DFT results

formula, symmetry, system, measured, functional, remark, highest Γ-point phonon frequency [cm⁻¹]
Cu2FeH6, Fm-3m, -, -, DFT (PBE), without LO-TO splitting, 1893
Lu2AgTl, Fm-3m, -, -, PET-MAD-S 1.6 (machine-learned potential), without LO-TO splitting, 105
LaN, P63mc, on the lattice of AcN, -, MACE-MPA-0 (machine-learned potential), without LO-TO splitting, 360
cubic CaF2, -, -, "highest zone-centre phonon = 323 cm⁻¹ (fluorite, single crystal, 300 K, Raman spectroscopy)", DFT (PBEsol), without LO-TO splitting, 319
wurtzite BN, -, -, "BN (hexagonal, P63/mmc): highest zone-centre phonon = 1370 cm⁻¹ (Lorentz oscillator parameters from literature infrared data)", SevenNet-l3i5 (machine-learned potential), without LO-TO splitting, 1203
fluorite-type PtAl2, Fm-3m, -, -, DFT (PBEsol), without LO-TO splitting, 298
LiNbTeO6, R3, -, -, DFT (PBE), without LO-TO splitting, 845
InTe, Fm-3m, -3.6% biaxial strain in the (001) plane, -, PET-OMat-S (machine-learned potential), without LO-TO splitting, 109
gamma-GaSe, -, -1% biaxial strain in the (0001) plane, "unstrained GaSe (γ, R3m): highest zone-centre phonon = 307.4 cm⁻¹ (single crystal, 298 K, A1 mode, Raman scattering)", PBE+D3(BJ), without LO-TO splitting, 314
ZrN, F-43m, -, -, DFT-LDA, without LO-TO splitting, 502
Sc2InGaS6, R3, -, -, DFT (PBEsol), without LO-TO splitting, 342
YScN2, P4/mmm, -1.5% uniaxial strain along [100], -, DFT (PBE), without LO-TO splitting, 512